Calculated properties

formula; space group; system; functional; remark; result; experiment
CoAgAl; P3m1, #156; at the lattice parameters of CoCuAl; SCAN; -; "electronic density of states near the Fermi level (within about 0.2 eV) 0.312 states/eV per atom; average Fermi velocity 6.099 10⁵ m/s; spin polarization near EF 7.40 %; maximum site-projected spin moment 1.450 Bohr magnetons"; -
RuIrGeSi; P4mm; +1% biaxial strain in the (001) plane; DFT (LDA); -; "electronic density of states near the Fermi level (within about 0.2 eV) 0.553 states/eV per atom; average Fermi velocity 4.323 10⁵ m/s"; -
Co2GaAl; P4/mmm, #123; -; DFT-r2SCAN; -; "electronic density of states near the Fermi level (within about 0.2 eV) 0.451 states/eV per atom; average Fermi velocity 2.542 10⁵ m/s"; -
ReSSe; P63mc; -; r²SCAN+rVV10; -; electronic density of states near the Fermi level (within about 0.2 eV) 0.702 states/eV per atom; -
NbPtS4; P2/m, #10; -; DFT (LDA); -; electronic density of states near the Fermi level (within about 0.2 eV) 0.612 states/eV per atom; -
MnCd2ZnO4; P3m1, #156; at the lattice parameters of MgCd2ZnO4; DFT-PBE; -; "electronic density of states near the Fermi level (within about 0.2 eV) 0.086 states/eV per atom; spin polarization near EF 57.14 %; maximum site-projected spin moment 4.609 Bohr magnetons"; -
SnGe5C2; P3m1, #156; -; DFT (LDA); -; electronic density of states near the Fermi level (within about 0.2 eV) 0.363 states/eV per atom; -
K2Au3; Immm, #71; ε_biax = +3.6% in the (001) plane; DFT (LDA); -; "electronic density of states near the Fermi level (within about 0.2 eV) 0.203 states/eV per atom; strain-induced change in total energy 29.11 meV per atom; average in-plane stress (tensile positive) 4.680 GPa"; -
Ag5AuSn2; Amm2; on the lattice of Cu5AuSn2; DFT-PBE; -; electronic density of states near the Fermi level (within about 0.2 eV) 0.223 states/eV per atom; -
NaMoSO; R3m, #160; ε_biax = +1% in the (0001) plane; r²SCAN+D3(BJ)-ATM; -; "electronic density of states near the Fermi level (within about 0.2 eV) 0.402 states/eV per atom; average Fermi velocity 4.672 10⁵ m/s; strain-induced change in total energy 1.816 meV per atom; average in-plane stress (tensile positive) 2.146 GPa"; -
HfTiSe4; Cmmm, #65; +4.5% [100] uniaxial strain; DFT (LDA); -; "electronic density of states near the Fermi level (within about 0.2 eV) 0.149 states/eV per atom; strain-induced change in total energy 21.45 meV per atom; axial stress under uniaxial loading (tensile positive) 6.324 GPa"; -
ZrNbO4; P-4m2; +0.75% biaxial strain in the (001) plane; revTPSS; doubtful: the average over energy may be far from the value at the Fermi level itself, and can even change the other way; electronic density of states near the Fermi level (within about 0.2 eV) 0.633 states/eV per atom; -
Ag3Cu3Sn2; Pmm2; -1% biaxial strain in the (001) plane; DFT-PBEsol; -; "electronic density of states near the Fermi level (within about 0.2 eV) 0.276 states/eV per atom; average in-plane stress (tensile positive) -1.214 GPa"; -
CuPdNiIn; F-43m, #216; -; DFT-PBE; -; "electronic density of states near the Fermi level (within about 0.2 eV) 0.537 states/eV per atom; average Fermi velocity 5.989 10⁵ m/s"; -
Pt2GeSi; Pmc2_1, #26; under +0.75% shear between [100] and [001]; DFT-PBE; -; "electronic density of states near the Fermi level (within about 0.2 eV) 0.247 states/eV per atom; strain-induced change in total energy 0.134 meV per atom; shear stress 0.372 GPa"; -
gold (Au); -; -; AM05; -; "electronic density of states near the Fermi level (within about 0.2 eV) 0.273 states/eV per atom; average Fermi velocity 13.93 10⁵ m/s; c11 162.8 GPa; c12 146.0 GPa"; C11 = 192.5 GPa (fcc, single crystal, 300 K), C12 = 161 GPa